Computed values

Task: estimate the GGA-PBE result for W2MoSi6 [C222] (uniaxial [001] strain of -1%) (remark: doubtful: it includes the strain energy of another functional's geometry).
Answer: energy relative to the unstrained cell 3.089 meV/atom

Q: What does LDA (VWN) give for FeB-type TiSi [Pnma] (+2% uniaxial strain along [001])?
A: The density of states within about 0.2 eV of the Fermi level is 0.340 states/eV per atom.

Task: estimate the RPBE result for VGe3 [Pm-3n].
Answer: density of states within about 0.2 eV of the Fermi level 0.554 states/eV per atom, spin polarisation near the Fermi level -34.45 % and largest spin moment on one atom 1.415 μB

Task: estimate the DFT-LDA result for ordered Sn0.125Si0.375Ge0.5 [P3m1] (applied [0001]–[1-100] shear of +4.5%).
Answer: density of states within about 0.2 eV of the Fermi level 0.109 states/eV per atom, energy relative to the unstrained cell 5.452 meV/atom and shear stress 1.730 GPa

Q: What does GGA-PBEsol give for Pb2SnCd2S5 [R3m]?
A: The calculated smallest direct gap is 0.553 eV.

Task: estimate the PET-MAD-S 1.6 (machine-learned potential) result for Ga3AlPSb3 [Cm].
Answer: lowest optical phonon at the zone centre (negative if imaginary) 50.25 cm⁻¹

Task: estimate the rev-vdW-DF2 result for AlB5As6 [Pm] (+2% (100) biaxial strain).
Answer: energy relative to the unstrained cell 10.10 meV/atom and mean in-plane stress, positive in tension 5.119 GPa

Q: What does GFN1-xTB (tight binding) give for ordered MoS1.75Se0.25 [P3m1] (remark: doubtful: it relaxed to a cell whose proportions differ from the given one's by over 8%)?
A: The volume is 18 Å³ per atom.

Task: estimate the PET-OMAD-S (machine-learned potential) result for ZnSnN2 [P-4m2].
Answer: energy relative to the R3m order -97.20 meV/atom

Q: What does PBE+D3(BJ) give for AlBr3 [C2/m]?
A: The mean distance from the Al site to its 6 nearest neighbours is 2.509 Å.

Q: What does PET-MAD-S 1.6 (machine-learned potential) give for Sc2Ta2GaAs [F222] (+0.8% biaxial strain in the (010) plane)?
A: The volume is 18 Å³ per atom.

Task: estimate the GGA-PBEsol result for RuO2 [Fm-3m].
Answer: volume 9 Å³ per atom
Experimentally, RuO2 (P42/mnm) has a volume of 10.45 Å³/atom (diffraction).

Q: What does HSE06@PBE give for Ca3PbF8 [P4/mmm] (applied [110]–[001] shear of +5.4%)?
A: The calculated smallest direct gap is 6.059 eV.

Task: estimate the MACE-MPA-0 (machine-learned potential) result for Mn2GaAl2Ge [P4mm] (+1.6% (001) biaxial strain).
Answer: volume 15 Å³ per atom

Task: estimate the r²SCAN result for Ni3Ir [Pmm2] (remark: doubtful: it includes the strain energy of another functional's geometry).
Answer: energy of formation 0.0 eV per atom

Q: What does HSE06@PBE give for an ultrathin sheet of aluminum monoselenide (AlSe)?
A: The calculated smallest direct gap is 3.325 eV.

Q: What does WC give for 3C-silicon carbide [F-43m]?
A: The mean electron mass is 0.29 electron masses.
In the lab, it shows an electron mass of 0.31 m_e (zincblende).

Task: estimate the GGA-PBEsol result for HfMoN2 [P-3m1] (-1% (0001) biaxial strain).
Answer: mean Fermi velocity 3.975 10⁵ m/s

Task: estimate the HSE result for ScOH [Fddd] (at 9 GPa).
Answer: calculated band gap 2.9 eV

Task: estimate the GGA-PBEsol result for Ta2NbSi6 [C222] (+1.6% (001) biaxial strain).
Answer: calculated band gap 0.0 eV

Task: estimate the GGA-PBE result for Pb2HgSeTe2 [I4mm].
Answer: volume 32 Å³ per atom

Task: estimate the GGA-PBE result for TiCr3Al2C2 [P3m1].
Answer: volume 12 Å³ per atom

Q: What does WC give for ordered W0.5Mo0.5O3 [P4mm]?
A: The energy of formation is -2.1 eV per atom.

Task: estimate the DFT-LDA result for ordered Sn0.5Ge0.5 [F-43m] (pressure: 4 GPa).
Answer: density of states within about 0.2 eV of the Fermi level 0.031 states/eV per atom

Q: What does DFT-LDA give for ScBiO3 [R3c] (remark: doubtful: it includes the strain energy of another functional's geometry)?
A: The energy of formation is -2.6 eV per atom.

Q: What does optB88-vdW give for a sheet of HfZrSn2Se8 (+1.2% uniaxial strain along a shortest lattice vector)?
A: The calculated band gap is 0.0 eV.

Q: What does PET-OMat-S (machine-learned potential) give for YbMg2Sb2 [P-3m1] (+1.5% biaxial strain in the (0001) plane, other dimensions held) (remark: doubtful: it relaxed to a cell whose proportions differ from the given one's by over 8%)?
A: The energy relative to the unstrained cell is 4.505 meV/atom and the mean in-plane stress, positive in tension is 1.730 GPa.

Q: What does GGA-PBE give for LiVF4 [I41md]?
A: The net moment is 0.3 μB per atom.

Task: estimate the r²SCAN result for Cs3CrF7 [P4/mbm].
Answer: largest spin moment on one atom 1.960 μB

Task: estimate the GFN1-xTB (tight binding) result for CTi3O8 [P3m1] (remark: without LO-TO splitting).
Answer: top optical phonon 1092 cm⁻¹

Q: What does GGA-PBEsol give for stannite CZTSe (-0.8% (001) biaxial strain)?
A: The lattice constant a is 5.620 Å, the lattice constant c is 11.45 Å, the density is 5.761 g/cm³, the mean distance to the nearest neighbour is 2.417 Å, the shortest distance from Zn to its first shell of neighbours is 2.453 Å and the longest distance from Zn to its first shell of neighbours is 2.453 Å.
Experimentally, unstrained Cu2ZnSnSe4 (stannite, I-42m) has a density of 5.67 g/cm³ (298 K). Experimentally, unstrained Cu2ZnSnSe4 (I-42m) has a = 5.696, c = 11.385 Å.

Q: What does EAM (force field) give for WMo2 [Fmmm] (remark: without LO-TO splitting)?
A: The top optical phonon is 256 cm⁻¹.